Simulation summary

Compound; Symmetry; Case; Theory; Remark; Result; expt.
MoO3; Pnna; -; DFT-HSE06; -; mean atomic volume 14.2 Å^3/atom; MoO3 (Pnma): volume 12.69 Å³/atom (diffraction)
AsNi5Si; P4/mmm; uniaxially strained by -0.5% along [001]; DFT-r2SCAN; without LO-TO splitting; highest optical phonon frequency at Γ 330 1/cm; -
BeCd2MgS4; Pm; -; SevenNet-0 (machine-learned potential); -; bulk modulus 57 GPa; -
NNi2OZr6; C2/m; -; PET-OMAD-S (machine-learned potential); -; "shear modulus (VRH average) 72.24 GPa; Young's modulus E in the Hill approximation 186.6 GPa; maximum phonon frequency at Γ (simulation cell) 509.1 1/cm; energy relative to the composition-weighted average of Zr3NiO and Zr3NiN in their Cmcm forms -3.552 meV/atom; ν_H 0.292; longitudinal sound velocity v_l (polycrystalline) 5.773 km s⁻¹"; -
MoZn7; Fm-3m; -; DFT-PBEsol; -; mean atomic volume 14.1 Å^3/atom; -
TiSb2O6F2; P-3; -; DFT (LDA); doubtful; directionally averaged hole effective mass (harmonic mean) 3.550 m_0; -
Cl6HfMn; R-3; -; DFT (LDA); doubtful: it includes the strain energy of another functional's geometry; formation energy per atom -1.61 eV per atom; -
PtSSnTe3; P3m1; uniaxially strained by +1% along [11-20]; r2SCAN+D3(BJ); -; "DOS within ~0.2 eV of E_F 0.344 states/eV per atom; energy relative to the unstrained structure 0.311 meV/atom; uniaxial stress (tension positive) 0.513 GPa"; -
As2BGa; P3m1; -; DFT-r2SCAN; -; "a-axis lattice constant 3.676 Å; cell length c 6.181 Å; ρ 5.287 g cm⁻³; average nearest-neighbour interatomic distance 2.186 Å; shortest B–neighbor distance in the first coordination shell 2.087 Å; longest B–neighbour distance in the first coordination sphere 2.222 Å"; -
Cu3In2; P-3m1; -; DFT-HSE06; -; DOS within ~0.2 eV of E_F 0.219 states/eV per atom; -
AgAl4Au4Sr2Zn; C2/m; at 0.5 gigapascals; DFT-r2SCAN; -; computed electronic band gap 0.00 eV; -
Ni2P; Fm-3m; -; DFT-HSE06; -; computed electronic band gap 0.00 eV; Ni2P (P-62m): band gap 0 eV (metallic, no gap)
AsBGaSb; Cc; -; DFT-HSE06; -; mean atomic volume 20.1 Å^3/atom; -
BaSe3; Cmcm; -; DFT (LDA); without LO-TO splitting; highest optical phonon frequency at Γ 271 1/cm; -
MgPt4Y; F-43m; in the MgYNi4 lattice; DFT-HSE06; -; lowest optical-branch frequency at the BZ center (negative for an imaginary mode) -74.53 1/cm; -
AlGaN5Sb3; R3m; -; DFT-HSE06; -; DOS within ~0.2 eV of E_F 0.205 states/eV per atom; -